Calculated properties

With DFT (r2SCAN), we obtain for IrZrSb (space group #216) a theoretical electronic band gap of 1.67 eV. When it is measured, the optical gap is 1.9 eV (diffuse reflectance).
Calculations on Ba3SiI2 (space group #70) with r2SCAN+rVV10 yield a magnetic moment per atom of 0.00 Bohr magnetons per atom.
With r2SCANh, we obtain for ZnLiSb (space group #216) a theoretical direct band gap of 1.72 eV, a calculated density of 5.05 g cm⁻³ and a ΔE vs. competing phases of -49 meV atom⁻¹. Experiment gives ZnLiSb (GaGeLi type, P63mc) a density of 5.222 g/cm³.
Calculations on Ag3SbSe2S2 (space group #5) with r2SCAN+rVV10 yield a heat of formation of -0.14 eV atom⁻¹.
With DFT (r2SCAN), we obtain for the (01-11) surface of BaSrCa2Si2O8 (space group P-3) a valence band maximum below the vacuum level of 4.27 eV.
With r2SCAN+DMFT at 600 K with no U on the anions, paramagnetic, we obtain for Ni9ZnO10 (space group #2) (double counting: following, bands: r2scan, kelvin: 600) a paramagnetic DMFT band gap of 2.8 eV, a largest screened local moment along one axis from paramagnetic DMFT of 1.83 μ_B and a largest instantaneous local magnetic moment along one axis from DMFT of 1.87 μ_B.
With rev-vdW-DF2, we obtain for AuCl (space group #141) a heat of formation of -0.27 eV atom⁻¹. As measured, AuCl (I41/amd) has a formation enthalpy of -35 kJ/mol, or -0.18 eV/atom (298 K, thermochemical tables).
Calculations on CaLi2I4 (space group #91) with hybrid DFT (HSE06) yield a theoretical electronic band gap of 5.09 eV.
Calculations on VRuTe3 (space group #11) with r2SCAN+rVV10 yield a calculated density of 7.03 g cm⁻³, a ΔE vs. competing phases of 256 meV atom⁻¹, an atomisation energy per atom of 4.07 eV atom⁻¹ and a total density of states (TDOS) at EF of 0.40 per eV per atom.
With DFT-PBEsol, we obtain for NiCoCaSi2 (space group #119) a heat of formation of -0.67 eV atom⁻¹.
With DFT (r2SCAN), we obtain for the (131) CoHfSi3 surface (space group #65) (no spin) an electron work function of 4.43 eV.
With DFT (r2SCAN), we obtain for the (11-21) hexagonal NiMg2 surface (space group #180) (no spin) a surface energy of 1.24 J/m^2.